DFT results

crystal; space group; case; method; remark; result; observed
copper germanium sulphide; Imm2, No. 44; -; vdW-DF; doubtful: it includes the strain energy of another functional's geometry; energy per atom referenced to the Cmc21 structure -9.190 meV/atom; -
Si2GeSn; R3m; -; GFN1-xTB (tight binding); -; atomic volume 24.6 Å³ per atom; -
ordered CuSn0.5Si0.5O3; Pmm2, No. 25; on the lattice of Cu2SnGeO6; HSE06+D3(BJ); -; net spin moment 0.20 μ_B/atom; -
Y5C; R-3m, No. 166; -; HISS; -; mean density of states in a window of roughly ±0.2 eV centred on EF 0.924 states/eV per atom; -
MgHfNiZn; F-43m; on the lattice of MgHfPtZn; r²SCAN; without LO-TO splitting; ω_max(Γ) 255 cm-1; -
MoZrC2; R3m, No. 160; -; r²SCAN; -; ΔEf -0.53 eV/atom; -
hexagonal trisodium phosphide; -; -; PET-OMAD-S (machine-learned potential); -; "elastic constant C44 11.10 GPa; Poisson's ratio (Voigt–Reuss–Hill average) 0.252; longitudinal acoustic velocity (polycrystalline average) 4.960 km s⁻¹; polycrystalline transverse sound velocity 2.858 km s⁻¹; elastic-constant Debye temperature TD 331.3 K"; -
Ti3SSe5; P3m1, No. 156; at 2 GPa; r²SCAN+D3(BJ); -; atomic volume 20.3 Å³ per atom; -
In2Sb; P63/mmc, No. 194; -; DFT-LDA; doubtful; mean density of states in a window of roughly ±0.2 eV centred on EF 0.374 states/eV per atom; -
D019 Mg3Y; -; -; r²SCAN; -; "basal-plane ρe-ph at 300 K 30.31 micro-ohm cm; phonon resistivity ρph parallel to c at T = 300 K 33.07 micro-ohm cm; electron-phonon coupling strength λ 0.362; electron mean free path λ (300 K) 5.728 nm"; -
AcAg2BSe3S; P1; -; HSE; without LO-TO splitting; ω_max(Γ) 659 cm-1; -
ordered Mg0.4Zn0.6O; I4/mmm, No. 139; +2% biaxial strain in the (001) plane; r²SCAN; -; "strain energy 6.174 meV/atom; mean biaxial stress (tension positive) 4.989 GPa"; -
PtGe2; Fm-3m; on the lattice of PtSn2; r²SCAN; without LO-TO splitting; ω_max(Γ) 78 cm-1; -
Ga2Zr3Nb; Fmm2, No. 42; -; MACE-MPA-0 (machine-learned potential); -; lowest zone-center optical phonon frequency (negative if imaginary) 62.33 cm-1; -
Ti4ScHf3Sb4; I4mm, No. 107; -; DFT-LDA; -; mean density of states in a window of roughly ±0.4 eV centred on EF 0.680 states/eV per atom; -
In4GeS3; I4/mmm; -; HSE12; -; "mean density of states in a window of roughly ±0.2 eV centred on EF 0.218 states/eV per atom; G_Hill 36.43 GPa; VRH Young's modulus 92.91 GPa; elastic constant C11 122.5 GPa; elastic constant C12 41.23 GPa; elastic constant C13 40.76 GPa"; -
γ-sodium aluminum dioxide; -; -; r²SCAN; without LO-TO splitting; ω_max(Γ) 880 cm-1; -
Al2InMn; I4/mmm, No. 139; -; PBEsol+DMFT; -; "max. long-lived d moment (PM state) 2.683 μB; largest instantaneous d-shell moment m_inst 3.058 μB"; -
In4GeSb2S; I-42m, No. 121; -; PET-MAD-S 1.6 (machine-learned potential); -; lowest zone-center optical phonon frequency (negative if imaginary) 39.97 cm-1; -
strontium dibromide; P42/mnm, No. 136; on the lattice of CaBr2; HSE06+BSE; -; "lowest direct exciton binding energy 1.000 eV; index of refraction at 589 nm (excitons included) 1.929"; -
ordered Ba0.5Sr0.5Al2S2Se2; C222, No. 21; at 2 GPa; DD-RSH-CAM; -; calculated direct band gap 5.084 eV; -
InScTe2; P63/mmc, No. 194; -; MACE-MPA-0 (machine-learned potential); without LO-TO splitting; ω_max(Γ) 233 cm-1; -
ordered Cs2S0.5Te0.5; R-3m, No. 166; -; HSE; -; atomic volume 52.5 Å³ per atom; -
plumbic oxide; Pnnm, No. 58; -; CAM-B3LYP; -; atomic volume 13.8 Å³ per atom; PbO2 (P42/mnm): volume = 13.88 Å³/atom (diffraction)
Cs2PbF6; P-3m1; at 3 GPa; r²SCAN; -; low-frequency dielectric constant 5.8; -
ordered AuGaSe1.5S0.5; Pm, No. 6; -; rVV10; -; average electron effective mass 0.27 mₑ; -
TiSrBaSe4; P21/m, No. 11; -; r²SCAN; -; ΔEf -1.93 eV/atom; -
ordered Ga0.75Al0.25P0.25As0.75; Pmm2, No. 25; +0.5% biaxial strain in the (001) plane; r²SCAN; -; "lattice constant a 3.993 Å; unit cell dimension b 7.989 Å; c 5.585 Å; density ρ 4.584 g/cm3; mean nearest-neighbour distance 2.417 Å; minimum distance from Al to its nearest neighbors 2.395 Å"; -
ordered Hf0.5Ti0.5Ta2; F-43m, No. 216; -; DFT-LDA; -; mean density of states in a window of roughly ±0.2 eV centred on EF 2.295 states/eV per atom; -
NiMg2N2; C2/m, No. 12; -; HSE; -; ΔEf -0.38 eV/atom; -
Ge2NiCl6; P-3, No. 147; -; HSEsol; -; calculated VBM–CBM gap 3.31 eV; -
calcia; -; -; r²SCAN; -; calculated VBM–CBM gap 4.26 eV; band gap = 7.09 eV (rock-salt)